| compound | space group | experiment | functional | atomic volume [Å3/atom] |
|---|---|---|---|---|
| Lu3Os | Pnma | - | DFT (r2SCAN) | 24.3 |
| As5 Cd2 Gd4 | P-3m1, #164 | - | DFT (r2SCAN) | 24.7 |
| Rb2MoRu3As4 | C222 | - | DFT (r2SCAN) | 23.1 |
| Br4 Li2 Mn1 | Cmmm, #65 | - | r²SCAN+U | 23.9 |
| Ir3 Si4 V9 | P-4m2, #115 | - | DFT (r2SCAN) | 12.9 |
| lead(II) bromide | P21/c, #14 | PbBr2 (Pnma): volume 30.34 Å³/atom (diffraction) | HSEsol | 33.2 |
| Mg1 P2 Sr2 | Pnma, #62 | - | r²SCAN+rVV10 | 26.9 |
| ScPd2CuAu6 | Cmmm | - | DFT (r2SCAN) | 16.6 |
| EuLuCuS3 | Cmcm | - | DFT (r2SCAN) | 20.5 |
| Br4 In4 Sn1 Te1 | Immm, #71 | - | HSEsol | 31.0 |
| Br6 Na2 Si1 | Fm-3m, #225 | - | optB86b-vdW | 28.0 |
| Pt1 Rb2 | P63/mmc, #194 | - | DFT (r2SCAN) | 33.7 |